Simulation summary

[GGA-PBEsol] AlNiPt2Co2 (C2/m), uniaxially strained by +3% along [001]: longest distance from Al to its first shell of neighbours = 2.686 Å, mean transverse strain = -0.870 %
[MGGAC] NiPd2WGe2 (P-4m2), at a pressure of 6 GPa: density of states within about 0.2 eV of the Fermi level = 0.947 states/eV per atom
[HSE] V3CuO8 (C2/m), +1% (010) biaxial strain, out-of-plane dimension fixed (remark: doubtful): largest spin moment on one atom = 0.958 μB
[PBEsol+D3] Ca4As2HBr (R-3m): volume = 24 Å³/atom
[GGA-PBEsol] NbYPb2O6 (C2/m), ε_biax = +2.4% in the (001) plane: volume = 14 Å³/atom
[MACE-MPA-0 (machine-learned potential)] Pt3Pd3Co2 (Fmmm) (remark: not the ground state): volume = 15 Å³/atom
[TPSS] PtPdRhZr (Pmmm): energy of formation = -0.9 eV/atom
[LDA] Ti2Ca2S3O3 (Fmm2) (remark: doubtful: it includes the strain energy of another functional's geometry): energy of formation = -2.7 eV/atom
[vdW-DF3-opt2] HgSnSeTe (Amm2) (remark: doubtful: it includes the strain energy of another functional's geometry): energy of formation = -0.1 eV/atom
[HSE] AuNb3 (P4/nmm): calculated band gap = 0.0 eV; vs lab value: AuNb3 (Pm-3n): band gap = 0 eV (a metal, no gap)
[HSE] Mg4AgAl3 (P4/mmm): calculated band gap = 0.0 eV
[optB88-vdW] Cu5Mo (P-62m) (remark: doubtful: it includes the strain energy of another functional's geometry): energy of formation = 0.2 eV/atom